Calculated properties

ordered Zn₃P₁.₅As₀.₅ in R-3m, No. 166 was studied in PET-MAD-S 1.6 (machine-learned potential), where its bulk modulus equals 76 GPa.
Within DFT-PBE, CoAg3Cu2 in P4mm (at 1.5 GPa) is found to have a volume of 14.6 Å³ per atom.
BaSrZr₂O₆ in Cmmm, No. 65 was studied in rigid-ion Morse (force field), where its energy relative to the I-42m structure equals -0.47 meV/atom.
Within DFT-PBEsol, Sc₂CoNiO₆ in P4mm, No. 99 is found to have a magnetic moment of 0.11 μB per atom.
Within rev-vdW-DF2, ScGe₂SbTe₅ in P3m1, No. 156 ((0001) in-plane biaxial strain of -2%) is found to have an energy relative to the unstrained cell of 6.315 meV/atom and a mean in-plane stress, positive in tension of -1.770 GPa.
Within GW (G₀W₀@PBE), AlBN₂ in R3m, No. 160 ((0001) in-plane biaxial strain of -0.5%) is found to have a calculated band gap of 4.59 eV.
Within DFT-PBEsol, ZnSnO3 in R32 (+2% biaxial strain in the (0001) plane) is found to have a strain normal to the (0001) plane of -1.744 %.
Within PET-OMAD-S (machine-learned potential), Al2AsP in P-4m2 (+3% uniaxial strain along [001]) is found to have a volume of 21.8 Å³ per atom.
SnGeBi₄S₈ in C2/m, No. 12 was studied in rVV10, where its density equals 5.883 g/cm³, its mean distance to the nearest neighbour equals 2.780 Å, its lattice constant a equals 25.29 Å, its lattice constant b equals 4.072 Å, its lattice constant c equals 7.070 Å and its β of the conventional cell equals 95.44 °.
Within PET-OMat-S (machine-learned potential), Ba₂LaLi₃O₇ in Pmmm, No. 47 is found to have a volume of 14.3 Å³ per atom.
Within DFT-PBEsol, In3AlO6 in R3 (-1.2% biaxial strain in the (0001) plane) is found to have a lowest optical phonon at the zone centre (negative if imaginary) of 133.5 cm⁻¹.
YAlN2 in R-3m was studied in rev-vdW-DF2 (remark: without LO-TO splitting), where its highest zone-center phonon equals 621 cm⁻¹.
Within PBEsol+D3, ordered ZnSe₀.₅Te₀.₅ in Pmn2₁, No. 31 is found to have a bulk modulus of 58 GPa.
Within DFT-PBE, HfVTi₂O₈ in P422, No. 89 (lattice parameters set to HfZrTi₂O₈ values) is found to have a largest spin moment on one atom of 1.082 μB.
When PbSb2O6 (P-31m) at ambient pressure is measured, the volume is 14.49 Å³/atom (diffraction). Within PET-OMat-S (machine-learned potential), PbSb₂O₆ in R-3m, No. 166 (at 3 gigapascals) is found to have a volume of 13.2 Å³ per atom.
Within DFT-PBE, TiCoIrAl in Pmmm, No. 47 is found to have a volume of 13.6 Å³ per atom.
ordered Sc₀.₅Ga₀.₅N in R-3m, No. 166 was studied in DFT-HSE06, where its calculated band gap equals 1.93 eV.
Within SevenNet-0 (machine-learned potential), CsCl-type LaIn in Pm-3m (remark: without LO-TO splitting) is found to have a highest zone-center phonon of 62 cm⁻¹.
Within GFN1-xTB (tight binding), ordered MoS₁.₅Se₀.₅ in P3m1, No. 156 (remark: doubtful: it relaxed to a cell whose proportions differ from the given one's by over 8%) is found to have a volume of 18.5 Å³ per atom.
Within DFT-PBE, GdPtHgMg in F-43m, No. 216 (lattice parameters set to GdPtHgCd values) is found to have a mean distance to the nearest neighbour of 3.051 Å and a mean distance from the Mg site to its 8 nearest neighbours of 3.051 Å.
Within DFT-PBEsol, spinel Ni₂GeO₄ (FM state) is found to have a magnetic moment of 0.57 μB per atom.
Measurements on RuSi (P213) find a band gap of 0.31 eV (activated resistivity). FeSi-type RuSi in P213 was studied in PBEsol0 (remark: doubtful: the step to a band edge, which was taken from another method's bands, may not hold here), where its calculated smallest direct gap equals 1.426 eV.
Within MACE-MPA-0 (machine-learned potential), RuPtCu₂Al₈ in C222, No. 21 is found to have a bulk modulus of 139 GPa.
MgZnGaAl₃O₈ in R3m, No. 160 (+1.6% biaxial strain parallel to (0001), zero out-of-plane strain) was studied in PET-OMat-S (machine-learned potential), where its energy relative to the unstrained cell equals 6.714 meV/atom and its mean in-plane stress, positive in tension equals 6.478 GPa.